[DFT-PBE] Cd3MnAs2I2 (space group P3m1) (remark: doubtful: it includes the strain energy of another functional's geometry): formation energy = -0.2 eV per atom
[MACE-MPA-0+D3(BJ) (machine-learned potential)] HgAl2SiO6 (space group P-3m1): lowest optical phonon at the zone centre (negative if imaginary) = 41.17 cm⁻¹
[r2SCAN+rVV10] Co2NiAl4 (space group Cm): density of states within about 0.2 eV of the Fermi level = 0.367 states/eV per atom, spin polarisation near the Fermi level = -23.79 %, largest spin moment on one atom = 0.915 μB
[DFT-PBE] ordered NaTa0.5Nb0.5O3 (space group R-3) (remark: doubtful): electron effective mass = 0.48 electron masses
[PET-OMat-S (machine-learned potential)] EuZnSi (space group Immm): volume = 22 Å³ per atom; vs measured: EuZnSi (P63/mmc): volume = 23.02 Å³/atom (diffraction)
[PET-MAD-S 1.6 (machine-learned potential)] PbSi5C6 (space group P3m1): bulk modulus = 184 GPa
[DFT-PBE] La3AgGeS7 (space group P63), -1% biaxial strain parallel to (0001): volume = 23 Å³ per atom
[PET-OMAD-S (machine-learned potential)] ScBP2 (space group Amm2), at 4 GPa: volume = 15 Å³ per atom
[Tersoff (force field)] hexagonal GaN, +1.6% biaxial strain parallel to (10-10): volume = 12 Å³ per atom; vs measured: unstrained GaN (P63mc): volume = 11.52 Å³/atom (diffraction)
[DFT (r2SCAN)] ordered WSi1.5Ge0.5 (space group Amm2), under biaxial strain of +2.4% in the (001) plane, other dimensions fixed: density of states within about 0.2 eV of the Fermi level = 0.095 states/eV per atom, energy relative to the unstrained cell = 25.05 meV/atom, mean in-plane stress, positive in tension = 11.54 GPa
[DFT (r2SCAN)] In7AlAs8 (space group Pmm2), +1.5% biaxial strain in the (001) plane: volume = 28 Å³ per atom
[DFT-PBE] α-Ca: volume = 42 Å³ per atom; vs measured: volume = 43.34 Å³/atom (diffraction)
[PBE+D3(BJ)] Ti2ReMoS8 (space group P3m1): magnetic moment = 0.0 μB per atom
[DFT (r2SCAN)] hexagonal CdTe (space group P63mc) (remark: without LO-TO splitting): highest zone-center phonon = 143 cm⁻¹; vs measured: CdTe (F-43m): highest zone-centre phonon = 141 cm⁻¹ (Raman scattering)
[SevenNet-0 (machine-learned potential)] wurtzite ZnS (space group P63mc): elastic constant C44 = 26.81 GPa; vs measured: C44 = 28.6 GPa
[DFT-PBEsol] ordered Sc0.25In0.25Al0.25Ga0.25N (space group Imma): electron effective mass = 0.24 electron masses
[DFT-PBE] ordered In0.25Ga0.25Al0.5Sb (space group P-42m): elastic constant C33 = 68.44 GPa, elastic constant C44 = 32.89 GPa
[r2SCAN+D3(BJ)] InAsAl2P4 (space group P3m1): volume = 22 Å³ per atom
[DFT-PBE] Li9Ge4 (space group P63/mmc): density of states within about 0.4 eV of the Fermi level = 0.205 states/eV per atom, shear modulus (Hill average) = 25.21 GPa, Young's modulus (Hill average) = 60.69 GPa, elastic constant C11 = 72.83 GPa, elastic constant C12 = 30.86 GPa, elastic constant C13 = -2.69 GPa
[DFT-PBEsol] ordered AlP0.5Sb0.5 (space group R-3m): lowest optical phonon at the zone centre (negative if imaginary) = 111.1 cm⁻¹
[PBE+D3] ordered In0.5Al0.5N (space group R3m), uniaxial [0001] strain of -0.8%: volume = 13 Å³ per atom
[DFT-PBE] delta-TaNi3, uniaxial [001] strain of -3.6%, laterally clamped: density of states within about 0.2 eV of the Fermi level = 0.602 states/eV per atom
[DFT (r2SCAN)] Ba2TiSnO6 (space group Pmm2): computed smallest direct gap = 2.857 eV
[DFT-PBEsol] CuGaW2O8 (space group P2), -1.5% biaxial strain parallel to (001): computed smallest direct gap = 0.606 eV